cubic BAs (F-43m) by PET-OMat-S (machine-learned potential) → average lattice thermal conductivity at 300 K 1022 W/(m·K), lattice thermal conductivity (κ_xx + κ_yy + κ_zz)/3 at 300 K with one isotope per element 1155 W/(m·K); vs observed: thermal conductivity 1200 W/(m K) (300 K)